First-principles data

GGA-PBEsol run on EuZn2Si2 (space group Fmmm) finished: total magnetic moment per atom = 1.4 Bohr magnetons per atom
SevenNet-l3i5 (machine-learned potential) run on trigonal BaRhO6I (space group P312) finished: average volume per atom = 16 Å3/atom
HSE run on tetragonal AgCu2GaS4 (space group I-42m), Cl-on-S substitution, 1-in-16 replacement finished: density of states N(E) averaged over approximately E_F ± 0.4 eV = 0.484 states/eV per atom
HSE03 run on rhombohedral Li4CuBr5 (space group R3m) finished: calculated widest gap in the density of states around E_F = 3.101 eV, calculated E_LUMO − E_HOMO = 3.101 eV
r²SCAN+SOC run on monoclinic ordered Hf0.5Ti0.5MoN (space group Pm), neutral native Hf interstitial, 24-atom supercell (remark: doubtful: the average over energy may be far from the value at the Fermi level itself, and can even change the other way) finished: density of states N(E) averaged over approximately E_F ± 0.4 eV = 0.462 states/eV per atom
r²SCAN run on hexagonal HfTa2AlC2 (space group P63/mmc), N-on-C substitution, 1-in-16 replacement finished: density of states N(E) averaged over approximately E_F ± 0.4 eV = 0.264 states/eV per atom
optB86b-vdW run on monoclinic Tl2Sn2S3 (space group C2/c), Ga-on-Sn substitution, 1-in-8 replacement (remark: doubtful: it includes the strain energy of another functional's geometry) finished: substitution energy E_sub = 1.0 eV
GGA-PBEsol run on TaPtCu4 (space group F-43m) finished: density of states N(E) averaged over approximately E_F ± 0.4 eV = 0.440 states/eV per atom
GGA-PBEsol run on triclinic KAsH (space group P1) finished: average volume per atom = 26 Å3/atom
HSE run on orthorhombic V2Ru2Ga (space group Cmcm), (110)-oriented surface, film 11.9 angstroms in thickness (remark: doubtful: it includes the strain energy of another functional's geometry) finished: E_surf = 3.0 J m⁻²
r²SCAN run on tetragonal Ga5AlP6 (space group P-4m2) finished: cell length a = 3.859 Å, unit cell dimension c = 16.36 Å
HSE run on trigonal dititanium nitride (space group P-31m), (10-11)-oriented surface, film 6.5 angstroms in thickness (remark: doubtful: it includes the strain energy of another functional's geometry) finished: E_surf = 2.4 J m⁻²
WC run on tetragonal La2FeAlO6 (space group I4/m), (100)-oriented surface, film 8.1 angstroms in thickness (remark: not the ground state) finished: total magnetic moment per atom = 0.5 Bohr magnetons per atom
vdW-DF2 run on trigonal Ti3Co2Ga3 (space group P31m), neutral Ga-on-Ti antisite defect, 24-atom supercell finished: density of states N(E) averaged over approximately E_F ± 0.4 eV = 0.641 states/eV per atom
HSE06+D3 run on monoclinic Sb2SSeTe (space group Cm), two-dimensional crystal, 1L finished: cleavage energy = 0.2 J m⁻²
r²SCAN+SOC run on tetragonal AuAg5 (space group P4/mmm) finished: density of states N(E) averaged over approximately E_F ± 0.2 eV = 0.247 states/eV per atom
HSE06+D3 run on orthorhombic GaSBr (space group Pmn21), two-dimensional crystal, 1L finished: cleavage energy = 0.2 J m⁻²
BEEF-vdW run on UCoP2 (space group P4/nmm), (100) surface, 3.7 Å film (remark: doubtful: it includes the strain energy of another functional's geometry) finished: E_surf = 1.5 J m⁻²
PET-MAD-S 1.6 (machine-learned potential) run on Pd6CuAl2 (space group Fmmm) finished: Hill-averaged shear modulus G_H = 55.68 GPa, Young's modulus (Voigt–Reuss–Hill average) = 148.2 GPa, Poisson's ratio (Voigt–Reuss–Hill average) = 0.331, longitudinal sound speed in the polycrystalline material = 4.731 km/s, transverse acoustic velocity v_T in polycrystalline form = 2.380 km/s, elastic-constant Debye temperature T_D = 328.2 K
PET-OMat-S (machine-learned potential) run on trigonal WTiC2 (space group P31m), Nb-on-Ti substitution (3-fold site), 1-in-9 replacement finished: substitution energy E_sub = 0.1 eV
GGA-PBEsol run on In4AlP4Sb (space group I-4m2), Ge substituting for P (next to 4 In), 1 in 12 finished: substitution energy E_sub = 1.0 eV
GGA-PBEsol run on monoclinic Cd2ZnTe3 (space group Cc), I-on-Te substitution (site 2 of 3), 1-in-18 replacement (remark: doubtful) finished: substitution energy E_sub = 0.6 eV
rev-vdW-DF2 run on orthorhombic cesium calcium bromide (space group Cmcm), Rb-on-Cs substitution, 1-in-6 replacement finished: calculated widest gap in the density of states around E_F = 4.215 eV, calculated E_LUMO − E_HOMO = 4.215 eV
HSEsol run on monoclinic BaCaZn (space group C2/m), (010)-oriented surface, film 6.7 angstroms in thickness finished: density of states N(E) averaged over approximately E_F ± 0.2 eV = 0.896 states/eV per atom
TASK run on tetragonal ordered LaAs0.5Sb0.5 (space group P4/mmm), (110)-oriented surface, film 9.4 angstroms in thickness finished: calculated VBM–CBM gap = 0.5 eV
HSE run on tetragonal LaZnPO (space group P4/nmm), (100)-oriented surface, film 12.0 angstroms in thickness finished: calculated VBM–CBM gap = 1.9 eV [lab value: bulk LaZnPO (P4/nmm): band gap = 1.5 eV (approximate)]
r²SCAN run on RbNbCl6 (space group R-3m) finished: ΔH_f = -1.7 eV atom⁻¹
GGA-PBEsol run on Zr3AlC2 MAX phase (space group P63/mmc), Ta substituting for Zr (3-fold site), 1 in 24 finished: substitution energy E_sub = 0.1 eV
r²SCAN run on paramontroseite VO2 (space group Pnma) finished: cell length a = 9.285 Å, unit-cell parameter b = 2.835 Å, unit cell dimension c = 4.808 Å [lab value: a = 9.39, b = 2.93, c = 4.89 Å (diffraction, on the paper's own axes)]
r²SCAN run on monoclinic ordered CaY2Hf0.5Ti0.5P4 (space group C2/m) finished: average nearest-neighbor distance around Hf (CN = 6) = 2.687 Å, average nearest-neighbor distance around Ti (CN = 6) = 2.649 Å
GGA-PBEsol run on V3RhPt4 (space group Amm2) finished: average volume per atom = 14 Å3/atom
r²SCAN run on orthorhombic HfTi2Fe3Ir3Ga3 (space group Imm2) finished: ΔH_f = -0.6 eV atom⁻¹